PBE run on tetragonal Mg2 O6 Sn1 Ti1 [P4/mmm] finished: hole effective mass (harmonic mean over directions) = 1.353 m_0
PBEsol run on beta-Ge3N4 [P63/m], -1.2% biaxial strain in the (0001) plane finished: strain perpendicular to the (0001) plane = 0.591 %
rev-vdW-DF2 run on trigonal Pt1 Te2 [P-3m1] finished: lowest zone-center optical phonon frequency (negative if imaginary) = 101.3 cm^-1
LDA run on ZrNbN2 [I41/amd], +2% biaxial strain in the (001) plane finished: computed energy gap = 0.00 eV
PBEsol run on B1 ZrN finished: atomic volume = 11.8 Å3/atom; vs measured: volume 11.99 Å³/atom (diffraction)
PBE+D3(BJ) run on YOI [P4/nmm] finished: lowest zone-center optical phonon frequency (negative if imaginary) = 55.25 cm^-1, average electronic part of the relative permittivity = 4.920, orientationally averaged refractive index in the long-wavelength limit = 2.218, birefringence Δn (n_e − n_o) = -0.185
r2SCAN+rVV10 run on orthorhombic Sn1 Ti2 Zn1 [Pmmm] finished: lowest zone-center optical phonon frequency (negative if imaginary) = 116.7 cm^-1
GFN1-xTB (tight binding) run on hexagonal Mo1 S4 W1 [P-6m2], +2% uniaxial strain along [11-20] (remark: doubtful: it relaxed to a cell whose proportions differ from the given one's by over 8%) finished: atomic volume = 17.5 Å3/atom
r²SCAN run on orthorhombic Mn1 O5 Zr2 [Cmcm] finished: net magnetization = 0.00 μB per atom
r²SCAN run on Fe [I4/mmm] finished: D(E) averaged from about 0.4 eV below to about 0.4 eV above E_F = 1.062 states/eV per atom, largest local spin magnetic moment μ_spin = 2.394 μ_B; vs measured: Fe (γ, Fm-3m): ordered moment 0.7 μB (for Fe, neutron diffraction)
PBEsol run on rhombohedral Cu3 In1 O2 [R-3m], +1.6% biaxial strain in the (0001) plane, other dimensions held finished: average nearest-neighbor distance ⟨d_NN⟩ = 1.950 angstrom, smallest first-neighbour distance of indium = 2.505 angstrom, maximum distance from In to its first-shell neighbors = 2.505 angstrom
PBEsol run on BaCaHf2O6 [Pmm2] finished: average electron effective mass = 0.63 m_0
PBE+D3 run on Cu2O [Pn-3m], -1.5% uniaxial strain along [111] finished: atomic volume = 13.2 Å3/atom; vs measured: unstrained Cu2O (Pn-3m): volume 12.96 Å³/atom (diffraction)
PBE run on CdSnSSe [P4/mmm] finished: bulk modulus B_0 = 57 GPa
MACE-MPA-0 (machine-learned potential) run on rhombohedral Al5 Cu1 [R-3c] finished: Voigt–Reuss–Hill shear modulus = 17.73 GPa, modulus of elasticity (Hill average) = 49.56 GPa, elastic stiffness coefficient c11 = 113.9 GPa, elastic stiffness coefficient c12 = 74.02 GPa, elastic stiffness coefficient c13 = 62.53 GPa, elastic stiffness coefficient c33 = 103.7 GPa
LDA run on γ-Li3AsO4 [Pnma] finished: atomic volume = 10.4 Å3/atom
PBE run on tetragonal Bi1 O6 Sn2 Ta1 [I4/m] finished: average electron effective mass = 0.36 m_0
LDA run on anatase TiO2 [I41/amd], -1% uniaxial strain along [001] finished: strain-induced change in total energy = 0.468 meV atom⁻¹, σ (uniaxial, tension positive) = -1.123 GPa
PET-MAD-S 1.6 (machine-learned potential) run on trigonal Al1 Ga1 N2 [P3m1] finished: elastic stiffness coefficient c44 = 102.7 GPa, isotropic Poisson ratio (VRH) = 0.248, empirical-model Hv = 17.80 GPa, longitudinal sound speed in the polycrystalline material = 8.611 km/s, speed of sound (shear waves, polycrystal) = 4.982 km/s, Debye temperature from elastic constants = 742.5 K
LAK run on orthorhombic Hg1 Li1 Te1 [Pnma] finished: computed energy gap = 0.00 eV
PBE run on orthorhombic Mo1 Nb2 W1 [Pmm2] finished: maximum distance from Nb to its first-shell neighbors = 3.282 angstrom
PBE run on orthorhombic Ag3 Al2 Ni3 [Pmm2], -1% biaxial strain in the (001) plane finished: maximum distance from Ni to its first-shell neighbors = 2.913 angstrom, strain perpendicular to the (001) plane = 1.220 %
r²SCAN run on rutile MgF2 [P42/mnm], on the lattice of CoF2 finished: elastic stiffness coefficient c33 = 161.7 GPa, elastic stiffness coefficient c44 = 54.13 GPa, isotropic Poisson ratio (VRH) = 0.234, longitudinal sound speed in the polycrystalline material = 7.010 km/s, speed of sound (shear waves, polycrystal) = 4.130 km/s, Debye temperature from elastic constants = 603.4 K; vs measured: unstrained MgF2 (P42/mnm): Poisson's ratio 0.269; unstrained MgF2 (rutile type, P42/mnm): Debye temperature 602 K (derived from elastic constants); unstrained MgF2 (rutile, P42/mnm): longitudinal speed of sound 7.41 km/s (polycrystal, 298 K, ultrasonic pulse), transverse speed of sound 4.164 km/s (polycrystal, 298 K, ultrasonic pulse); unstrained MgF2 (tetragonal, P42/mnm): C33 199 GPa (single crystal, 298 K), C44 56.4 GPa (single crystal, 298 K)
revPBE run on chalcopyrite MgSiN2 [I-42d], -1% uniaxial strain along [001] finished: atomic volume = 11.0 Å3/atom
PBEsol run on Sr3Zr2TiO9 [Cmmm], +2.25% shear strain between [010] and [100] finished: average electron effective mass = 0.65 m_0
PBEsol run on hexagonal Cr1 Fe1 P2 Pd2 [P-62m] finished: D(E) averaged from about 0.4 eV below to about 0.4 eV above E_F = 0.727 states/eV per atom, spin polarization P close to the Fermi level = -35.95 %, largest local spin magnetic moment μ_spin = 2.721 μ_B
PBE run on Sr2ZrPbO6 [C2/m] finished: average electron effective mass = 0.38 m_0
PBEsol run on N1 Ti1, on the lattice of ZrN finished: D(E) averaged from about 0.2 eV below to about 0.2 eV above E_F = 0.583 states/eV per atom, mean Fermi velocity ⟨v_F⟩ = 5.509 10⁵ m/s, Voigt–Reuss–Hill shear modulus = 83.05 GPa, modulus of elasticity (Hill average) = 187.1 GPa, elastic stiffness coefficient c11 = 142.9 GPa, elastic stiffness coefficient c12 = 53.81 GPa; vs measured: unstrained N1 Ti1 (NaCl type, Fm-3m): Young's modulus 390 GPa; unstrained N1 Ti1 (cubic, Fm-3m): shear modulus 192 GPa
PBEsol run on AlF3 [Pm-3m], -2% biaxial strain in the (001) plane finished: ρ_calc = 3.029 g/cm^3, average nearest-neighbor distance ⟨d_NN⟩ = 1.788 angstrom, smallest first-neighbour distance of fluorine = 1.777 angstrom, maximum distance from F to its first-shell neighbors = 1.823 angstrom, strain perpendicular to the (001) plane = 0.512 %; vs measured: unstrained AlF3 (R-3c): density 3.07 g/cm³ (288 to 298 K)
PBEsol run on tetragonal S1 Sn2 Te1 [P4/nmm], at 3 GPa (remark: doubtful) finished: D(E) averaged from about 0.2 eV below to about 0.2 eV above E_F = 0.100 states/eV per atom
PBEsol run on orthorhombic O5 W1 Zr1 [Pmn21], +1.2% biaxial strain in the (010) plane finished: atomic volume = 14.6 Å3/atom
PBE run on In2Ge2O7 [Fd-3m] finished: ΔH_f = -1.60 eV atom⁻¹